{"compound": "triclinic Na₄Zn₂SnGeO₈", "space_group": "P1̄, no. 2", "method": "DFT-LDA", "theoretical electronic band gap [eV]": 1.87}
{"compound": "LiSi2N3", "space_group": "Cmc21", "system": "Sb substituting for Si, 1 in 12", "method": "HSE06@PBE", "theoretical width of the largest electronic gap close to EF [eV]": 2.246, "theoretical occupied-unoccupied gap [eV]": 1.345, "net magnetic moment of the simulation cell (spin only) [μB]": 1, "highest spin moment of any atom [μB]": 0.151, "experiment": "undoped LiSi2N3 (Cmc21): band gap = 6.4 eV (powder)"}
{"compound": "rhombohedral GST124 (GeSb₂Te₄)", "space_group": "R3m, no. 160", "method": "rVV10", "average volume per atom [Å³ per atom]": 32.8}
{"compound": "monoclinic potassium hexachloroniobate(V) (KNbCl₆)", "space_group": "P2₁, no. 4", "method": "PBE+D3(BJ)", "theoretical width of the largest electronic gap close to EF [eV]": 2.192, "theoretical occupied-unoccupied gap [eV]": 2.192}
{"compound": "hexagonal Hf₃ZrNb₄N₈", "space_group": "P6̄m2, no. 187", "system": "substitutional oxygen impurity at the nitrogen site (O_N) (next to 3 Hf and 3 Nb), on 1 of 16 sublattice sites", "method": "DFT (PBE)", "remark": "doubtful: it includes the strain energy of another functional's geometry", "substitution energy E_sub [eV]": -1.11}
{"compound": "rhombohedral InGaSSe", "space_group": "R3m, no. 160", "system": "two-dimensional (2D) nanosheet, number of layers: 1", "method": "DFT-LDA", "EA [eV]": 4.59}
{"compound": "InBP₂", "system": "(112̄0) slab, ~7 Å thick, indexed on the ordered crystal's axes, outermost P replaced by Sb", "method": "DFT (PBE)", "ionization potential (IP) [eV]": 4.61}
{"compound": "CuPt-ordered Ga₀.₅Al₀.₅As", "system": "substitutional indium impurity at the gallium site (In_Ga), on 1 of 7 sublattice sites", "method": "HSE06@PBE", "theoretical width of the largest electronic gap close to EF [eV]": 1.519, "theoretical occupied-unoccupied gap [eV]": 1.519}
{"compound": "TiMo", "space_group": "C2/m", "method": "DFT (PBE)", "DOS near EF (about ±0.2 eV) [states/eV per atom]": 1.348}
{"compound": "H2Cd2O2BrCl", "space_group": "P3m1", "system": "(11-20) surface, 7.4 Å film", "method": "DFT (PBEsol)", "ionization potential (IP) [eV]": 7.07}
{"compound": "CdSnPSb", "space_group": "R3m", "method": "DFT-LDA", "theoretical occupied-unoccupied gap [eV]": 0.000}
{"compound": "Cu2ICl", "space_group": "P-4m2", "method": "PET-OMat-S (machine-learned potential)", "average volume per atom [Å³ per atom]": 23.7}
{"compound": "cubic antiperovskite trisodium oxybromide", "system": "substitutional sulfur impurity at the bromine site (S_Br), x_S = 25%", "method": "PBE0", "theoretical width of the largest electronic gap close to EF [eV]": 2.818, "theoretical occupied-unoccupied gap [eV]": 0.000, "net magnetic moment of the simulation cell (spin only) [μB]": 1, "highest spin moment of any atom [μB]": 0.238}
{"compound": "orthorhombic GeSi₁₁", "space_group": "Pmm2, no. 25", "system": "substitutional magnesium impurity at the silicon site (Mg_Si) (site 2 of 7), on 1 of 22 sublattice sites", "method": "r2SCAN meta-GGA", "a-axis lattice constant [Å]": 3.815, "b-axis lattice constant [Å]": 11.83, "c-axis length [Å]": 5.514, "mean distance between the dopant and its 4 nearest neighbours [Å]": 2.766, "relative variation of the volume per atom [%]": 2.138}
{"compound": "tetragonal ordered PbSe₀.₅Te₀.₅", "space_group": "P4mm, no. 99", "system": "(110) facet, film thickness 6.3 Å", "method": "HSE06@PBE", "theoretical electronic band gap [eV]": 1.47, "experiment": "bulk PbSe0.5Te0.5 (alloy, Fm-3m): band gap = 0.3 eV (300 K, optical gap)"}
{"compound": "AsSbCl3I3", "space_group": "P3", "system": "sheet, 1 layer", "method": "DFT-LDA", "remark": "doubtful", "EA [eV]": 4.31}
{"compound": "hexagonal lead sulphide (PbS)", "space_group": "P6₃mc, no. 186", "system": "substitutional antimony impurity at the sulfur site (Sb_S), on 1 of 18 sublattice sites", "method": "HSE06 hybrid DFT", "theoretical width of the largest electronic gap close to EF [eV]": 0.303, "net magnetic moment of the simulation cell (spin only) [μB]": 1, "highest spin moment of any atom [μB]": 0.032, "experiment": "undoped PbS (NaCl type, Fm-3m): band gap = 0.42 eV (300 K, direct)"}
{"compound": "hexagonal manganese bismuth (MnBi)", "space_group": "P6₃/mmc, no. 194", "system": "(101̄0) facet, film thickness 14.6 Å", "method": "DFT (PBEsol)", "mean nearest-neighbour (NN) spacing [Å]": 2.778, "film thickness t from the outermost nuclear positions [Å]": 13.41, "minimum atomic pair distance r_min [Å]": 2.708}
{"compound": "monoclinic InGaAl₂N₄", "space_group": "Pm, no. 6", "system": "neutral gallium-on-aluminum antisite (Ga_Al) (site 1 of 2), cell size N_atoms = 32", "method": "PBE+D3(BJ)", "theoretical width of the largest electronic gap close to EF [eV]": 1.912, "theoretical occupied-unoccupied gap [eV]": 1.912}
{"compound": "LuN", "space_group": "Fm-3m", "system": "(001) surface, 11.8 Å film", "method": "r2SCAN meta-GGA", "ionization potential (IP) [eV]": 3.48}
{"compound": "GaAl4As5", "space_group": "Imm2", "method": "DFT (PBE)", "average volume per atom [Å³ per atom]": 23.7}
{"compound": "SnGeO4", "space_group": "P21/c", "system": "(001) surface, 4.9 Å film", "method": "HSE06@PBE", "theoretical electronic band gap [eV]": 2.51}
{"compound": "tetragonal BaFe2As2", "space_group": "I4/mmm", "system": "(100) surface, 11.7 Å film", "method": "r2SCAN+rVV10", "remark": "doubtful", "DOS near EF (about ±0.2 eV) [states/eV per atom]": 0.894}
{"compound": "α-quartz GeO2", "space_group": "P3221", "method": "r2SCAN meta-GGA", "theoretical smallest direct gap [eV]": 3.868, "experiment": "band gap = 6.6 eV (hexagonal, quartz type)"}